formula, space group, case, functional, remark, result, observed
PdTe2, P-3m1, "Al substituting for Pd, 1 in 9", r²SCAN, -, length of lattice vector a 4.062 Å; lattice parameter c 5.308 Å; avg. dopant–NN distance (6 neighbors) 2.742 Å; lattice volume change on a per-atom basis 1.254 %, -
ZrNiCuAl, No. 164, "Hg substituting for Al (HgAl) (next to 6 Ni), 1-in-8 replacement", WC, -, average DOS within approximately ±0.4 eV of the Fermi level 0.582 states/eV per atom, -
BiCrF6, No. 148, "neutral antisite Bi on the Cr sublattice (BiCr), vs. pure elements, 32 atoms/cell", r²SCAN, doubtful, formation enthalpy 2.6 eV, -
(001)-oriented AlNbO4 surface, No. 13, 7.3 Å slab, HSE06, -, mean nearest-neighbor separation 1.849 Å; vertical distance between the film's topmost and bottommost nuclei 6.508 Å; shortest interatomic contact 1.800 Å, -
KBaTa2O6, No. 225, -, SG4, -, average DOS within approximately ±0.4 eV of the Fermi level 0.171 states/eV per atom, -
Li5HF4, No. 166, "S substituting for F (SF) (site 1 of 2), 1-in-16 replacement", HSE06, -, computed largest energy gap near the Fermi level 4.716 eV; computed energy of the lowest unoccupied state relative to the highest occupied state 0.000 eV; net spin magnetization integrated over the cell 1 μB; largest atomic spin magnetic moment 0.439 μB, -
MgMnF4, C2/c, "(001) surface, 7.3 Å film", vdW-DF2, -, ionisation energy 6.2 eV, -
1T-NbTe2, No. 164, "nanosheet, layer count 1", HSE06+D3(BJ), doubtful: it includes the strain energy of another functional's geometry, formation enthalpy -0.3 eV per atom, -
CuIn2PSe2, No. 119, -, PBEsol, -, formation enthalpy -0.3 eV per atom, -
HfGeSe4, No. 88, -, WC, -, average DOS within approximately ±0.4 eV of the Fermi level 0.300 states/eV per atom, -
HgGa2Se2Te2, No. 5, -, PBE0, -, computed largest energy gap near the Fermi level 2.067 eV; computed energy of the lowest unoccupied state relative to the highest occupied state 2.067 eV, -
Mg2AgGaS4, No. 121, -, HSE06, -, median optical transition energy 7.857 eV, -
corundum-type Ti2O3, -, "Cr substituting for Ti (CrTi), x_Cr = 25%", HSE06, "doubtful: the cells may be in different spin or electronic states, so their differences needn't come from the stated change", average DOS within approximately ±0.4 eV of the Fermi level 0.001 states/eV per atom, -
SrSeO3, No. 62, -, vdW-DF-cx, -, computed lowest direct bandgap 4.242 eV, -
chalcopyrite CuGaSe2, No. 122, "Tl substituting for Ga (TlGa), 1-in-8 replacement", HSE06, -, computed largest energy gap near the Fermi level 1.039 eV; computed energy of the lowest unoccupied state relative to the highest occupied state 1.039 eV, "undoped CuGaSe2 (chalcopyrite, I-42d): band gap 1.68 eV"
Mn3Ga2Al2, C2/m, "(100) surface, 8.1 Å film", HISS, -, computed E_gap 0.0 eV, -
(110)-oriented Pt2Au surface, No. 139, 5.9 Å slab, HSE06, doubtful: it includes the strain energy of another functional's geometry, surface energy 1.7 J/m^2, -
(010)-oriented Ni3Si4 surface, No. 12, 9.0 Å slab, HSE06, doubtful: it includes the strain energy of another functional's geometry, surface energy 1.8 J/m^2, -
ScNbO4, C2/m, -, HISS+SOC, -, computed lowest direct bandgap 6.205 eV; mh* (harmonic average over directions) 5.475 mₑ, "ScNbO4 (monoclinic wolframite-type, P2/c): band gap 4.8 eV (powder, UV-vis diffuse reflectance)"
CaMgSc2Zn4, R-3m, "(10-10) surface, 5.4 Å film", r2SCAN+rVV10, -, average DOS within approximately ±0.2 eV of the Fermi level 0.578 states/eV per atom, -
(11-20)-oriented RhPtCu2 surface, No. 160, 5.3 Å slab, HSE06, -, computed E_gap 0.0 eV, -
Sc2CuSe, No. 11, "Te substituting for Se (TeSe), 1-in-8 replacement", HSE06, -, substitutional energy 1.4 eV, -
HfZrCGe, P-6m2, "neutral Ge vacancy (next to 6 Zr), 32-atom cell, from the pure elements", r²SCAN, doubtful, formation enthalpy 2.2 eV, -
Ba2AuSi, No. 160, -, r2SCAN+SOC, -, average DOS within approximately ±0.4 eV of the Fermi level 0.622 states/eV per atom, -